Simulation summary

With r2SCAN, we obtain for MnFe2Si3 (No. 65) a magnetic moment per atom of 0.82 Bohr magnetons per atom.
Calculations on VInF3 (No. 221) with TPSSh yield a magnetic moment per atom of 0.00 Bohr magnetons per atom.
With BEEF-vdW, we obtain for FeIr2Al3 (No. 123) a magnetic moment per atom of 0.00 Bohr magnetons per atom.
With LDA, we obtain for MnTeF (No. 156) (remark: not the ground state) a magnetic moment per atom of 1.44 Bohr magnetons per atom.
Calculations on La2NiCuC (P4/mmm) (on the lattice of La2NiZnC) with r2SCAN yield a magnetic moment per atom of 0.00 Bohr magnetons per atom.
Calculations on Sr2Cr3As2O2 (No. 119) (at 8 GPa) with HISS yield a magnetic moment per atom of 0.33 Bohr magnetons per atom.
With PBEsol, we obtain for LiBa2TiO6 (No. 225) (on the lattice of LiBa2RuO6) (remark: doubtful: two programs disagree under PBEsol) a magnetic moment per atom of 0.30 Bohr magnetons per atom.
With HSE03, we obtain for ReSeTe (P3m1) (on the lattice of CrSeTe) a magnetic moment per atom of 0.75 Bohr magnetons per atom.
Calculations on AuCoP (No. 216) with PBEsol yield a magnetic moment per atom of 0.38 Bohr magnetons per atom.
With r²SCAN+D4, we obtain for CuC4N2H4Cl2 (No. 12) (at 6 GPa) a magnetic moment per atom of 0.08 Bohr magnetons per atom.
Calculations on VPt3 (No. 69) with HSE06 yield a magnetic moment per atom of 0.30 Bohr magnetons per atom. In the lab, VPt3 (Pm-3m) shows a saturation moment per atom of 0.025 μB (4.2 K, high-field magnetization to 150 kOe).
With optB86b-vdW, we obtain for NbWMoO9 (No. 156) a magnetic moment per atom of 0.00 Bohr magnetons per atom.
Calculations on V2SiO5 (No. 141) (-1.5% uniaxial strain along [001]) with PBEsol yield a magnetic moment per atom of 0.43 Bohr magnetons per atom.
With M08-SO, we obtain for MgMnC2O6 (No. 148) (-1.5% biaxial strain in the (10-10) plane) a magnetic moment per atom of 0.50 Bohr magnetons per atom.
Calculations on Sr2MnZnO2Se2 (No. 8) with N12 yield a magnetic moment per atom of 0.00 Bohr magnetons per atom.
Calculations on Mn6Ga2SnSi3 (No. 65) with PBEsol yield a magnetic moment per atom of 0.84 Bohr magnetons per atom.
Calculations on MnNiO2 (No. 65) (at 4 GPa) with MN15-L (remark: doubtful) yield a magnetic moment per atom of 1.64 Bohr magnetons per atom.
With TM, we obtain for HfRuFe4 (No. 216) a magnetic moment per atom of 1.53 Bohr magnetons per atom.
With vdW-DF2, we obtain for FeRh2In (No. 123) (at 6 GPa) a magnetic moment per atom of 1.06 Bohr magnetons per atom.
Calculations on LaMnSbO6 (No. 149) (-2% biaxial strain in the (10-10) plane) with optB86b-vdW+U yield a magnetic moment per atom of 0.33 Bohr magnetons per atom.
With BEEF-vdW, we obtain for MgYCo4 (No. 216) a magnetic moment per atom of 0.78 Bohr magnetons per atom.
Calculations on LaPdMnGe2 (I-4m2) (+2% biaxial strain in the (110) plane) with HSE06 yield a magnetic moment per atom of 0.90 Bohr magnetons per atom.
Calculations on CoPdNi2N (No. 123) with r²SCAN+SOC yield a magnetic moment per atom of 0.66 Bohr magnetons per atom.
With rMGGAC, we obtain for Hg5MnSe2Te4 (No. 156) (remark: not the ground state) a magnetic moment per atom of 0.42 Bohr magnetons per atom.